At the rVV10 level, Hg3GeS4 (space group P1, triclinic) (remark: without LO-TO splitting) shows an ω_max(Γ) of 364 cm^-1.
According to PBEsol, K2ClBr (space group P4/mmm) has a cell volume per atom of 33.0 Å^3/atom.
At the PBEsol level, Ga2AlAs3 (space group I-4m2) (at 0.5 GPa) (remark: without LO-TO splitting) shows an ω_max(Γ) of 376 cm^-1.
According to TPSS, Ti3AlC (space group Pm-3m) (-1.2% biaxial strain in the (001) plane) has a density of electronic states g(E) within roughly 0.2 eV on either side of the Fermi level of 0.580 states/eV per atom, an E_strained − E_unstrained of 5.977 meV atom⁻¹ and an average of the two in-plane principal stresses (tension taken as positive) of -4.853 GPa.
According to optB88-vdW, WS2 (space group R-3m) has a cell volume per atom of 18.3 Å^3/atom. Experiment gives WS2 (R3m) a volume of 17.74 Å³/atom (diffraction).
At the PBEsol+D3 level, gold aluminum sulfide (AuAlS2) (space group I-42d, tetragonal) shows a cell volume per atom of 20.1 Å^3/atom.
According to HSE06+D3(BJ), indium sulfide (InS) (space group R-3m, rhombohedral) has a computed energy gap of 1.64 eV. Measurements on InS (orthorhombic, Pnnm) find a band gap of 2.11 eV (single crystal, 10 K, optical absorption).
At the r2SCAN level, AgGaSe2 (space group R-3m) shows a cell volume per atom of 23.9 Å^3/atom. In experiments on AgGaSe2 (I-42d), the volume is 24.26 Å³/atom (diffraction).